Q: What does r2SCAN meta-GGA give for AlAu3Pd3Ni in C2/c, monoclinic?
A: The a is 5.738 Å, the unit-cell parameter b is 14.84 Å, the unit-cell edge length c is 5.711 Å, the ρ is 13.61 g/cm³, the nearest-neighbor distance averaged over all atoms is 2.681 Å and the β angle of the conventional unit cell is 91.61 degrees.

Task: estimate the r2SCAN meta-GGA result for Hf6Co4Cu5Au in Amm2.
Answer: a 6.351 Å, unit-cell parameter b 11.66 Å, unit-cell edge length c 6.691 Å, ρ 12.21 g/cm³, nearest-neighbor distance averaged over all atoms 2.562 Å and smallest first-neighbour distance of copper 2.576 Å

Task: estimate the r2SCAN meta-GGA result for Hf2PbSrO6 in P4/mmm, tetragonal.
Answer: a 4.111 Å, unit-cell edge length c 8.226 Å, ρ 8.931 g/cm³ and nearest-neighbor distance averaged over all atoms 2.222 Å

Task: estimate the r2SCAN meta-GGA result for Ag2ZnSiO4 in Pc.
Answer: a 5.475 Å, unit-cell parameter b 5.459 Å, unit-cell edge length c 8.784 Å, ρ 5.954 g/cm³, nearest-neighbor distance averaged over all atoms 1.848 Å and β angle of the conventional unit cell 127.5 degrees
Experiment gives it a = 5.42 Å (powder X-ray diffraction, on the paper's own axes).

Q: What does r2SCAN meta-GGA give for GaPdRhMn in F-43m, cubic?
A: The a is 6.095 Å, the ρ is 9.800 g/cm³ and the nearest-neighbor distance averaged over all atoms is 2.639 Å.

Task: estimate the HSE06 hybrid DFT result for ordered In0.875Al0.125Sb in Amm2, orthorhombic (-1% uniaxial deformation along [010]).
Answer: a 9.196 Å, unit-cell parameter b 9.102 Å, unit-cell edge length c 13.04 Å, ρ 5.493 g/cm³, nearest-neighbor distance averaged over all atoms 2.775 Å and smallest first-neighbour distance of indium 2.808 Å

Task: estimate the r2SCAN meta-GGA result for ordered AgSnSi0.5Ge0.5Se4 in C2, monoclinic ((010) biaxial strain, ε = -3%).
Answer: a 8.613 Å, unit-cell parameter b 10.99 Å, unit-cell edge length c 8.565 Å, ρ 4.857 g/cm³, nearest-neighbor distance averaged over all atoms 2.424 Å and smallest first-neighbour distance of germanium 2.371 Å

Q: What does HSE06 hybrid DFT give for MnAg2Cl4 in I-4, tetragonal?
A: The a is 5.834 Å, the unit-cell edge length c is 12.01 Å, the ρ is 3.352 g/cm³ and the nearest-neighbor distance averaged over all atoms is 2.449 Å.

Q: What does HSE06 hybrid DFT give for LiAgCrO4 in I-4 (+2.4% uniaxial strain along [001])?
A: The a is 5.031 Å, the unit-cell edge length c is 8.312 Å, the ρ is 3.644 g/cm³, the nearest-neighbor distance averaged over all atoms is 1.786 Å, the smallest first-neighbour distance of oxygen is 1.636 Å and the maximum first-shell O–neighbour separation r_max is 1.636 Å.

Task: estimate the r2SCAN meta-GGA result for VTiO4 in I-4m2, tetragonal.
Answer: a 3.753 Å, unit-cell edge length c 9.448 Å, ρ 4.062 g/cm³ and nearest-neighbor distance averaged over all atoms 1.917 Å

Task: estimate the r2SCAN meta-GGA result for fcc metallic silver ((111) biaxial strain, ε = +1.5%) (remark: doubtful: the k-mesh, or the interpolation on it, may be too coarse).
Answer: a 4.128 Å, ρ 10.19 g/cm³, nearest-neighbor distance averaged over all atoms 2.892 Å, smallest first-neighbour distance of silver 2.892 Å and (111) out-of-plane strain -1.285 %
Measurements on unstrained Ag (Fm-3m) find a = 4.086 Å (99.999% purity) and a density of 10.5 g/cm³ (pure).

Q: What does r2SCAN meta-GGA give for In3S4 in Fd-3m, cubic?
A: The a is 11.05 Å, the ρ is 4.651 g/cm³, the nearest-neighbor distance averaged over all atoms is 2.588 Å, the smallest first-neighbour distance of sulfur is 2.554 Å and the maximum first-shell S–neighbour separation r_max is 2.674 Å.
When it is measured, a = 10.724 Å (diffraction).

Q: What does r2SCAN meta-GGA give for ordered Ta0.2Nb0.8Ru in P2/m, monoclinic (+2.4% uniaxial deformation along [001])?
A: The a is 6.881 Å, the unit-cell parameter b is 3.051 Å, the unit-cell edge length c is 7.638 Å, the ρ is 11.03 g/cm³, the nearest-neighbor distance averaged over all atoms is 2.653 Å and the smallest first-neighbour distance of tantalum is 2.648 Å.

Q: What does r2SCAN meta-GGA give for ordered SnPbS0.5Se1.5 in P3m1, trigonal (pressurized to 3 GPa)?
A: The a is 4.967 Å, the unit-cell edge length c is 11.94 Å, the ρ is 5.992 g/cm³, the nearest-neighbor distance averaged over all atoms is 2.854 Å, the smallest first-neighbour distance of lead is 2.868 Å and the maximum first-shell Pb–neighbour separation r_max is 3.058 Å.

Q: What does DFT (PBEsol) give for Co6Ru in C2/m, monoclinic ((100) biaxial strain, ε = +0.5%)?
A: The a is 7.835 Å, the unit-cell parameter b is 3.520 Å, the unit-cell edge length c is 5.581 Å, the ρ is 9.916 g/cm³, the nearest-neighbor distance averaged over all atoms is 2.443 Å and the smallest first-neighbour distance of cobalt is 2.422 Å.

Task: estimate the DFT (PBEsol) result for Rh4SmLaSi4 in Cmmm, orthorhombic ((010) biaxial strain, ε = +0.5%).
Answer: a 5.788 Å, unit-cell parameter b 10.11 Å, unit-cell edge length c 5.787 Å, ρ 7.973 g/cm³, nearest-neighbor distance averaged over all atoms 2.549 Å and smallest first-neighbour distance of rhodium 2.394 Å

Q: What does HSE06 hybrid DFT give for monoclinic Cu2SiS3 ((001) biaxial strain, ε = -1.5%)?
A: The a is 6.256 Å, the unit-cell parameter b is 11.06 Å, the unit-cell edge length c is 6.348 Å, the ρ is 3.982 g/cm³, the nearest-neighbor distance averaged over all atoms is 2.166 Å and the smallest first-neighbour distance of copper is 2.275 Å.
Measurements on Cu2SiS3 (low-temperature form, Cc) find a = 5.29, c = 10.156 Å (298 K, on the paper's own axes). Measurements on unstrained Cu2SiS3 (low-temperature, Cc) find a density of 3.63 g/cm³.

Q: What does r²SCAN+D3(BJ) give for C14H12N2O4 in P-1, triclinic?
A: The a is 3.767 Å, the unit-cell parameter b is 8.806 Å, the unit-cell edge length c is 9.586 Å, the ρ is 1.542 g/cm³ and the nearest-neighbor distance averaged over all atoms is 1.133 Å.
As measured, C14H12N2O4 (P-1) has a = 3.875, b = 8.906, c = 10.016 Å (on the paper's own axes).

Task: estimate the HSE06+D3 result for Mo2WS2Se4 in Cm, monoclinic ((001) biaxial strain, ε = -2.4%).
Answer: a 15.56 Å, unit-cell parameter b 3.148 Å, unit-cell edge length c 7.524 Å, ρ 7.419 g/cm³, nearest-neighbor distance averaged over all atoms 2.441 Å and smallest first-neighbour distance of selenium 2.485 Å

Task: estimate the r2SCAN meta-GGA result for Al3Zn2NiY3 in P-62m, hexagonal (-2% uniaxial deformation along [0001]).
Answer: a 7.053 Å, unit-cell edge length c 4.060 Å, ρ 5.099 g/cm³, nearest-neighbor distance averaged over all atoms 2.719 Å, smallest first-neighbour distance of zinc 2.805 Å and maximum first-shell Zn–neighbour separation r_max 2.955 Å

Task: estimate the r2SCAN meta-GGA result for Al3Ni3PtCo in Amm2, orthorhombic ((010) biaxial strain, ε = +1.5%).
Answer: a 2.826 Å, unit-cell parameter b 8.144 Å, unit-cell edge length c 8.483 Å, ρ 8.692 g/cm³, nearest-neighbor distance averaged over all atoms 2.469 Å and smallest first-neighbour distance of aluminum 2.429 Å

Task: estimate the DFT (PBEsol) result for Fe2AgSbTe4 in Aem2, orthorhombic ((001) biaxial strain, ε = +2.4%).
Answer: a 8.913 Å, unit-cell parameter b 8.991 Å, unit-cell edge length c 11.69 Å, ρ 6.037 g/cm³, nearest-neighbor distance averaged over all atoms 2.584 Å and smallest first-neighbour distance of iron 2.509 Å

Task: estimate the DFT (PBEsol) result for Ce2CuRuSi2 in P-4m2 (+1.5% biaxial strain in the (001) plane).
Answer: a 4.117 Å, unit-cell edge length c 6.648 Å, ρ 7.382 g/cm³, nearest-neighbor distance averaged over all atoms 2.643 Å, smallest first-neighbour distance of silicon 2.447 Å and maximum first-shell Si–neighbour separation r_max 2.447 Å

Task: estimate the r2SCAN meta-GGA result for TaHf2Cu6As6 in P-31m, trigonal ((11-20) biaxial strain, ε = -3%).
Answer: a 6.632 Å, unit-cell edge length c 6.187 Å, ρ 9.365 g/cm³, nearest-neighbor distance averaged over all atoms 2.429 Å, smallest first-neighbour distance of arsenic 2.362 Å and maximum first-shell As–neighbour separation r_max 2.739 Å

Task: estimate the r2SCAN meta-GGA result for ordered Hf0.25Ti0.75O2 in Cm, monoclinic ((100) biaxial strain, ε = -2%).
Answer: a 10.79 Å, unit-cell parameter b 3.768 Å, unit-cell edge length c 7.503 Å, ρ 5.221 g/cm³, nearest-neighbor distance averaged over all atoms 1.922 Å and smallest first-neighbour distance of hafnium 1.972 Å

Task: estimate the r2SCAN meta-GGA result for ordered PtSe0.5S0.5 in P4/mmm, tetragonal.
Answer: a 3.634 Å, unit-cell edge length c 5.157 Å, ρ 12.22 g/cm³ and nearest-neighbor distance averaged over all atoms 2.569 Å

Q: What does HSE06 hybrid DFT give for ZnCa4O5 in I4, tetragonal?
A: The a is 7.407 Å, the unit-cell edge length c is 4.790 Å, the ρ is 3.863 g/cm³, the nearest-neighbor distance averaged over all atoms is 2.247 Å, the smallest first-neighbour distance of zinc is 2.065 Å and the maximum first-shell Zn–neighbour separation r_max is 2.259 Å.

Q: What does DFT (PBEsol) give for ditantalum pentoxide in Pmmn, orthorhombic (+0.5% uniaxial deformation along [100])?
A: The a is 3.864 Å, the unit-cell parameter b is 12.98 Å, the unit-cell edge length c is 3.865 Å, the ρ is 7.568 g/cm³, the nearest-neighbor distance averaged over all atoms is 1.934 Å and the smallest first-neighbour distance of tantalum is 1.903 Å.
Experimentally, unstrained Ta2O5 (orthorhombic) has a density of 8.02 g/cm³ (theoretical density).

Task: estimate the DFT (PBEsol) result for Pd2FeSe2 in Ibam, orthorhombic (-1.6% uniaxial deformation along [010]).
Answer: a 5.894 Å, unit-cell parameter b 10.27 Å, unit-cell edge length c 5.027 Å, ρ 9.318 g/cm³, nearest-neighbor distance averaged over all atoms 2.363 Å and smallest first-neighbour distance of iron 2.285 Å
Experiment gives Pd2FeSe2 (Ibam) a = 5.96, b = 10.576, c = 5.078 Å (single crystal, 295 K, single-crystal X-ray diffraction, on the paper's own axes).

Task: estimate the DFT (PBEsol) result for Al3Ni2PtCo2 in Pmm2, orthorhombic.
Answer: a 2.835 Å, unit-cell parameter b 4.054 Å, unit-cell edge length c 8.234 Å, ρ 8.972 g/cm³ and nearest-neighbor distance averaged over all atoms 2.431 Å

Q: What does r2SCAN meta-GGA give for W2RuCo2Si4 in P3m1?
A: The a is 3.940 Å, the unit-cell edge length c is 9.640 Å, the ρ is 8.956 g/cm³ and the nearest-neighbor distance averaged over all atoms is 2.381 Å.

Task: estimate the r2SCAN meta-GGA result for Al5Ni3 in C2/m, monoclinic.
Answer: a 10.53 Å, unit-cell parameter b 2.808 Å, unit-cell edge length c 8.736 Å, ρ 4.997 g/cm³, nearest-neighbor distance averaged over all atoms 2.461 Å and β angle of the conventional unit cell 126.8 degrees